When NiRu8 in I4/mmm is calculated with r²SCAN, the formation energy is 0.12 eV per atom.
When a (110)-oriented Zr2MnCu surface in P4/mmm (4.5 Å thick layer) is calculated with GGA-PBEsol, the surface energy is 1.75 J/m².
When a (010)-oriented SrCO3 surface in P21/m (7.6 Å thick layer) is calculated with HSE, the electron affinity is 1.60 eV.
When the point defect V(Co)^0 (9-fold site) in Hf3Co3Ga in Cmcm (42-atom host supercell) is calculated with HISS, the density of states within about 0.4 eV of the Fermi level is 0.483 states/eV per atom.
We ran HSE on the (11-20) surface of SrGeTeO6 in P312 (10.2 Å film) and found that its ionization energy is 7.95 eV.
When RuAsP in P2/m is calculated with PBEsol+DMFT, the largest lasting moment of a d shell in the paramagnet is 0.057 μB and the largest instantaneous moment of a d shell is 1.416 μB.
When the point defect V(Ga)^0 (site 6 of 8) in a sheet of Ga4Te2SeS (32-atom host supercell) is calculated with r2SCAN+D3(BJ), the calculated gap between filled and empty levels is 0.000 eV.
We ran BEEF-vdW on a (010)-oriented Sn2Te5 surface in C2/m (8.6 Å thick layer) and found that its ionization energy is 4.95 eV.
We ran PET-OMat-S (machine-learned potential) on Ti2Co3NiSiGe3 in P1 and found that its transverse speed of sound in a polycrystal is 2.736 km/s and its elastic Debye temperature is 382.0 K.
We ran vdW-DF-cx on K3NaFe2O8 in P-3m1 and found that its largest spin moment on one atom is 1.288 μB.
When the point defect O(i)^0 in MgCdSTe in I212121 (32-atom supercell, elemental reference states) is calculated with SCAN+rVV10 (remark: doubtful: it includes the strain energy of another functional's geometry), the formation energy is -1.34 eV.
We ran GGA-PBEsol on Ca2Pb2TeS3 in I4/mmm and found that its volume is 26.5 Å³ per atom.
We ran r²SCAN on the point defect Ge(Al) (12-fold site) in G-phase Ti6Ni7Al16 (1 in every 16 substituted) and found that its substitution energy is 0.18 eV.
We ran r²SCAN on the point defect H(i)^0 in ZrIn6 in Fm-3m (28-atom host supercell) and found that its density of states within about 0.4 eV of the Fermi level is 0.498 states/eV per atom.
We ran GGA-PBEsol on the point defect P(Se) (site 2 of 3) in Na2GeSe3 in P21/c (1 in every 12 substituted) (remark: doubtful) and found that its calculated widest gap near the Fermi level is 0.780 eV. Experimentally, undoped Na2GeSe3 (P21/c) has a band gap of 2.6 eV (absorption edge in optical transmission).
We ran r²SCAN on Sr2RuGaN in P4/mmm and found that its density of states within about 0.4 eV of the Fermi level is 0.468 states/eV per atom.